Calculated properties

* trigonal VTa₄NbC₆ in P3m1, neutral vacancy on the Ta sublattice (v_Ta) (site 1 of 4), 48-atom cell: HSEsol density of states within about 0.4 eV of the Fermi energy 0.271 states/eV per atom
* tetragonal K₂TiWN₄ in I-4, neutral vacancy on the Ti sublattice (V_Ti), 40-atom cell, from the pure elements: HSE (remark: doubtful: it includes the strain energy of another functional's geometry) formation energy 12.52 eV
* tetragonal Sr₃PbTe₄ (110) surface in P4/mmm, 13.1 Å film: HSE surface energy per unit area 0.25 J/m²
* tetragonal WRh₂Cu (100) surface in I4/mmm, 3.9 Å film: WC density of states within about 0.2 eV of the Fermi energy 1.179 states/eV per atom
* monoclinic Sn₄Si₄CGe₇ in Cm: SG4 calculated energy gap between occupied and unoccupied states 0.000 eV
* Ru3Pd4 in C2/m: LDA (remark: doubtful: it includes the strain energy of another functional's geometry) formation enthalpy 0.15 eV per atom
* antifluorite dimagnesium carbide (111) surface, 9.4 Å film: BEEF-vdW ionisation energy 3.16 eV
* tetragonal Ni₆CuAgAl₄ in I4/mmm: HSE formation enthalpy -0.43 eV per atom
* tetragonal Ag₃Al₅ (110) surface in P4/mmm, 10.1 Å film: GGA-PBEsol density of states within about 0.2 eV of the Fermi energy 0.367 states/eV per atom
* orthorhombic ordered Ti₂HfIr₂CoAl₁.₅Ga₀.₅ in Fmm2: OFR2 (remark: doubtful: it includes the strain energy of another functional's geometry) formation enthalpy -0.66 eV per atom
* monoclinic Pt₃S₂Se₂Te₂ in Cm, neutral vacancy on the Te sublattice (V_Te) (site 2 of 2), 36-atom cell: r2SCAN+D3(BJ) density of states within about 0.4 eV of the Fermi energy 0.277 states/eV per atom
* monoclinic ordered Ga₀.₃₇₅Al₀.₆₂₅As in Cm, neutral Ga self-interstitial (Gaᵢ), 64-atom cell, from the pure elements: r²SCAN (remark: doubtful) formation energy 3.23 eV
* monoclinic Li₃SbNi₂O₆ in C2/m: GGA-PBEsol largest on-site spin moment 1.545 μB; vs measured: ordered moment = 1.62 μB (for Ni, at a low temperature, by neutron diffraction, on a powder)
* TiNb4Mo5 in P4/mmm, (101) surface, 12.5 Å film: rVV10 density of states within about 0.2 eV of the Fermi energy 0.906 states/eV per atom
* cubic Cs₂KCrBr₆ (110) surface in Fm-3m, 15.7 Å film: r²SCAN ionisation energy 6.07 eV
* tetragonal LaPtPdAl₂ in P4/nmm, neutral antisite Al on the Pt sublattice (Al_Pt), 30-atom cell, from the pure elements: r²SCAN formation energy 1.95 eV